Calculated properties

| Formula | Space group | Case | experiment | Method | Volume [Å³/atom] |
|---|---|---|---|---|---|
| Zn₂₆CrO₂₇ | Fm-3m, no. 225 | - | - | r2SCANh | 9.7 |
| ε1-Cu₃Ge | Pmmn, no. 59 | - | - | OFR2 | 12.2 |
| BiZnO2Cl | P4mm | - | - | r2SCAN | 17.9 |
| LaScO₃ | R-3c, no. 167 | - | LaScO3 (Pnma): volume = 13.31 Å³/atom (diffraction) | r2SCAN+U | 13.3 |
| Ag₁₅BiAl₁₆Se₂₄S₈ | P1, no. 1 | - | - | r2SCANh | 23.9 |
| HfFe₂Si₂ | I4/mmm, no. 139 | spin-restricted | - | r2SCAN | 13.3 |
| NdSiC₆ | P6/mmm, no. 191 | - | - | r2SCAN+D4 | 11.8 |
| BaAl₄ | I4/mmm, no. 139 | - | - | r2SCAN | 23.6 |
| MnNi | P4/nmm, no. 129 | - | MnNi (P4/mmm): volume = 11.89 Å³/atom (diffraction) | r2SCAN | 12.1 |
| Au₄Bi₂Sb₃ | P6₃/mmc, no. 194 | - | - | r2SCAN+D4 | 24.8 |
| Na13Ta3W2Se20 | Cc | - | - | r2SCAN+rVV10 | 27.1 |
| CaB₄O₇ | Pmn2₁, no. 31 | - | - | HSE06 | 8.1 |
| CuMg23Cd7GaO32 | P1 | - | - | r2SCANh | 12.7 |
| MoGa₂ | Fddd, no. 70 | - | - | r2SCAN+rVV10 | 15.0 |
| SrCaCu4 | Immm | - | - | r2SCAN | 20.6 |
| LuSI | Pmmn, no. 59 | - | - | HSE06 | 36.5 |
| La5Nd2O10 | R-3m | - | - | r2SCAN | 16.4 |
| orthorhombic SrCuO₂ | - | - | - | r2SCAN+U+rVV10 | 14.1 |
| La5Ag2Sb | I4/mcm | - | - | r2SCAN+rVV10 | 30.4 |
| ScSiS₃ | R-3, no. 148 | - | - | r2SCAN+rVV10 | 21.2 |
| Zr₃Hg | Pm-3n, no. 223 | - | volume = 21.48 Å³/atom (diffraction) | r2SCAN | 21.8 |
| BiAsO₃ | P2/c, no. 13 | - | - | r2SCANh | 17.6 |
| NdCoSi | P4/nmm, no. 129 | - | - | r2SCAN+rVV10 | 18.7 |
| RaHf₂N₃ | P-3m1, no. 164 | - | - | r2SCAN | 14.8 |
| 2H-SnS₂ | - | - | - | HSE06+D3 | 21.8 |
| In₇GeCAs₇S₃₂ | P1, no. 1 | spin-restricted | - | r2SCAN+rVV10 | 24.6 |
| Al₄Mo₂O₉ | P-3c1, no. 165 | - | - | r2SCAN+U | 9.6 |
| NaAl₃ | P6₃/mmc, no. 194 | - | - | r2SCAN | 20.1 |
| Cu5O | I4/mmm | - | - | r2SCAN | 11.4 |
| Si(CN₂)₂ | Pn-3m, no. 224 | - | - | HSE06 | 20.9 |
| Pt₇AuSb₁₆ | P-1, no. 2 | - | - | r2SCAN+rVV10 | 22.9 |
| rocksalt SnTe | - | - | volume = 31.45 Å³/atom (diffraction) | r2SCAN+rVV10 | 31.7 |